* yttrium niobate (space group P2/c): DFT-PBEsol S-wave velocity of the polycrystalline material 3.513 km/s, Debye temperature from elastic constants 510.8 K
* MgZnSSe (space group P3m1), (112̄0) facet, slab thickness = 4.1 Å: PBE+U (remark: doubtful: it includes the strain energy of another functional's geometry) surface energy per unit area 0.35 J/m2
* gallium antimonide, (110)-oriented film, ca. 13 Å thick: HSE06@PBE theoretical energy gap 0.88 eV
* hcp Sc (space group P63/mmc): r2SCAN+rVV10 V/N 24.7 Å^3/atom; vs observed: volume = 24.97 Å³/atom (diffraction)
* alpha-beryllium chloride, neutral interstitial beryllium (Beᵢ), 30-atom supercell, Be-rich conditions: rev-vdW-DF2 energy of formation 2.65 eV
* Sr2PdO3 (space group Immm), (001) surface, 6.4 Å film: rev-vdW-DF2 surface energy per unit area 0.83 J/m2
* TiCrCN (space group R3m), (112̄0) facet, slab thickness = 8.9 Å: DFT-PBEsol (remark: not the ground state) surface energy per unit area 2.58 J/m2
* Y₂Sc₂AlPN₄ (space group Imm2), neutral scandium-site vacancy (VSc) (6-fold site), periodic cell with 30 atoms: BLYP (remark: doubtful) total spin moment per cell 1 Bohr magnetons, largest local spin magnetic moment μ_spin 0.301 Bohr magnetons
* ScGaN₂ (space group Imma), neutral nitrogen-site vacancy (VN) (next to 3 Ga and 3 Sc), 32-atom cell, chemical potentials of the pure elements: DFT (LDA) (remark: doubtful: it includes the strain energy of another functional's geometry) energy of formation 2.79 eV
* TiSiO4 (space group Cmmm), (100) surface, 12.5 Å film: LAK (remark: doubtful: it includes the strain energy of another functional's geometry) surface energy per unit area 0.83 J/m2
* tantalum metal (space group Im3̄m), (111) facet, slab thickness = 4.7 Å: DFT-PBEsol theoretical energy gap 0.00 eV; vs observed: bulk Ta (Im-3m): band gap = 0 eV (a metal, no gap)
* rhombohedral LaCuO₃, (112̄0) facet, slab thickness = 5.5 Å: DFT (r2SCAN) vacuum work function 6.40 eV
* Na₃BSe₂S (space group Cc): r2SCAN+D3(BJ) direction-averaged hole mass mh (harmonic mean) 1.731 mₑ, ΔH_mix relative to Na₃BS₃ (C2/c) and Na₃BSe₃ (C2/c) 2.345 meV/atom
* TaTiSi2 (space group Cmmm): DFT-PBE unit-cell edge length a 3.571 Å, lattice parameter b 4.560 Å, lattice constant c 7.539 Å, mass density 7.709 g/cm^3, mean nearest-neighbour distance 2.579 Å, separation of the closest pair of atoms 2.561 Å
* ZrTa₂C₃ (space group P3̄m1): DFT-PBEsol V/N 11.5 Å^3/atom
* CuAuSn (space group I4/mmm), (001) surface, 13.0 Å film: DFT-PBEsol density of electronic states g(E) within roughly 0.2 eV on either side of the Fermi level 0.336 states/eV per atom